## AuGaAl [F-43m]
DFT-PBEsol results
frequency of the lowest Γ-point optical mode (negative values denote imaginary frequencies): 164.8 1/cm

## CuPt-ordered Ga0.5Al0.5As, under 0.5 GPa pressure
DFT-r2SCAN results
unit cell dimension a: 4.003 Å
cell length c: 19.61 Å
calculated density: 4.514 g cm⁻³
average nearest-neighbor distance: 2.450 Å
shortest center-to-vertex distance in the Ga coordination polyhedron: 2.452 Å
longest Ga bond length in the first coordination shell: 2.454 Å

## GeBiSb3Te7 [P3m1], -2.4% uniaxial strain along [1-100]
DFT (LDA) results
remark: doubtful: the gap is so narrow that the bands may be crossed or inverted
calculated minimum direct band gap: 0.111 eV

## monoclinic MnSb2FeO6 [C2/c]
DFT-r2SCAN results
net magnetic moment μ: 0.10 μB/atom

## cubic lithium copper sulfide (LiCuS) [F-43m]
PET-OMAD-S (machine-learned potential) results
Voigt–Reuss–Hill shear modulus: 45.03 GPa
E_VRH: 112.7 GPa
C11: 122.6 GPa
C12: 52.27 GPa
C44: 53.14 GPa

## orthorhombic titanium tungsten niobium silicide (TiW2NbSi4) [Pmm2]
DFT-PBE results
remark: doubtful: it includes the strain energy of another functional's geometry
formation enthalpy: -0.22 eV per atom

## platinum selenide (PtSe2), atomically thin sheet, +1% in-plane biaxial strain
DFT-PBE results
remark: without LO-TO splitting
highest-frequency Γ mode without LO–TO splitting: 222 1/cm

## trigonal ordered CuAl0.5Ga0.5O2 [P-3m1]
DFT-PBE results
atomic volume: 10.8 Å^3/atom

## monoclinic V5P4Br4 [Cm]
DFT (LDA) results
formation enthalpy: -0.66 eV per atom

## LiAgP2S6 [C2], -0.5% biaxial strain in the (010) plane
PW91 results
remark: doubtful
hole conductivity effective mass (directional harmonic mean): 0.987 m0

## orthorhombic ordered PtGe0.5Si0.5 [Pmc21], under biaxial strain of +3% in the (001) plane
DFT-PBE results
atomic volume: 16.6 Å^3/atom

## CsCl-type YZn
DFT (LDA) results
DOS near EF (about ±0.2 eV): 1.183 states/eV per atom
Voigt–Reuss–Hill shear modulus: 35.48 GPa
E_VRH: 91.72 GPa
C11: 103.5 GPa
C12: 58.79 GPa
C44: 48.34 GPa
experimental value: C11 94 GPa, C12 46.5 GPa (single crystal, single-crystal measurement), C44 47.3 GPa (single crystal, single-crystal measurement)

## hexagonal delafossite YCuO2, under 3 GPa pressure
DFT-PBE results
remark: doubtful
hole conductivity effective mass (directional harmonic mean): 1.698 m0

## trigonal Li2CaSiO4 [P3121], under uniaxial strain of -1.2% in the [0001] direction
HSE06@PBE results
calculated E_gap: 6.69 eV

## BeZn3Te4 [Cc]
DFT-PBE results
formation enthalpy: -0.43 eV per atom

## GaAlAsSb [Pmm2]
PBE+D3(BJ) results
atomic volume: 26.0 Å^3/atom